First-principles data

TlPbI<sub>2</sub>Br (space group Pmmm, No. 47) / PBEsol / average volume per atom 40.9 A^3/atom
Co<sub>3</sub>RuSi<sub>8</sub> (cobalt ruthenium silicide) (space group Pmmm, No. 47) / LDA / average volume per atom 12.9 A^3/atom
MgZn<sub>2</sub>O<sub>3</sub> (magnesium zinc oxide) (space group Cm, No. 8), -1% biaxial strain in the (001) plane / PET-OMat-S (machine-learned potential) / average volume per atom 12.2 A^3/atom
HfTi2NiSi4 (space group Pm) / PET-OMat-S (machine-learned potential) / average volume per atom 14.9 A^3/atom
Zr2NbSiO8 (space group Cmmm) / PBE / average volume per atom 11.5 A^3/atom
CaFe<sub>2</sub>Se<sub>4</sub> (calcium iron selenide) (space group Fd-3m, No. 227) / MACE-MPA-0 (machine-learned potential) (remark: not the ground state) / average volume per atom 22.2 A^3/atom
scheelite ZrGeO<sub>4</sub> / rigid-ion Morse (force field) / average volume per atom 10.5 A^3/atom; vs experiment: volume 10.41 Å³/atom (diffraction)
ScGe<sub>2</sub>SbS<sub>5</sub> (space group P3m1, No. 156) / rVV10 / average volume per atom 22.2 A^3/atom